PBE+U run on NiSnNb2O8 (C2/m), (001) in-plane biaxial strain of +1%, no out-of-plane cell relaxation finished: magnetization M = 0.17 μ_B/atom
LDA run on AuInNI (R3m), keeping the AuGaNI lattice (remark: doubtful: it relaxed to a cell whose proportions differ from the given one's by over 8%) finished: D(E) averaged from about 0.2 eV below to about 0.2 eV above EF = 0.795 states/eV per atom, average vF = 4.205 10⁵ m/s
GFN1-xTB (tight binding) run on willemite-II silicon nitride finished: theoretical bandgap energy = 4.81 eV [measured: Si3N4 (amorphous): band gap 5.0 eV (stoichiometric)]
PW91 run on HfRuN2 (P-3m1) finished: theoretical bandgap energy = 0.00 eV
TASK run on NaCl-type lithium hydride, [111] axis strained uniaxially by -2% finished: theoretical direct gap Eg,dir = 5.335 eV
rev-vdW-DF2 run on HfZrSi2O8 (Amm2), 6 GPa finished: reciprocal of the direction-averaged inverse hole effective mass = 1.301 m_0
LDA run on 3R-molybdenum diselenide, (0001) in-plane biaxial strain of +1.5%, no out-of-plane cell relaxation finished: electron effective mass m* = 0.60 m_0 [measured: MoSe2 (1H monolayer, P63/mmc): electron mass 0.8 m_e (monolayer, temperature dependence of Shubnikov-de Haas oscillation amplitude)]
GGA-PBEsol run on wurtzite boron nitride finished: low-frequency dielectric constant = 6.8 [measured: BN (phase not stated): static permittivity 4 (ceramic, 298 to 373 K, at 10 MHz)]
GGA-PBEsol run on WMoSe4, sheet finished: E_vac − E_CBM = 3.81 eV
GGA-PBEsol run on CrGe2S3 (Immm), [001] axis strained uniaxially by +2.4% finished: D(E) averaged from about 0.2 eV below to about 0.2 eV above EF = 0.266 states/eV per atom, spin polarization P close to the Fermi level = 97.65 %, max. atomic spin moment ms = 3.484 μB, ΔE vs. the undeformed cell = 2.177 meV per atom, uniaxial stress (tension positive) = 1.653 GPa
GGA-PBE run on MgCdHg2Te4 (Pmm2), [001] axis strained uniaxially by +1.5% finished: ΔE vs. the undeformed cell = 0.538 meV per atom, uniaxial stress (tension positive) = 0.334 GPa
GGA-PBEsol run on YRu3Si2 (P6/mmm), (0001) plane strained biaxially by -3% finished: ΔE vs. the undeformed cell = 21.18 meV per atom, average in-plane stress (tensile positive) = -7.507 GPa
LDA run on SrMnSO2 (P4/mmm) (remark: not the ground state) finished: formation energy per atom = -1.84 eV per atom
GGA-PBEsol run on InGa4P3As2 (R3m) finished: lowest zone-center optical phonon frequency (negative if imaginary) = 42.85 cm⁻¹
GGA-PBEsol run on Zn2In2O5 (P63/mmc), +1% biaxial strain in the (0001) plane finished: atomic volume = 13.1 Å³/atom
LDA run on YHg (R-3m) finished: formation energy per atom = -0.51 eV per atom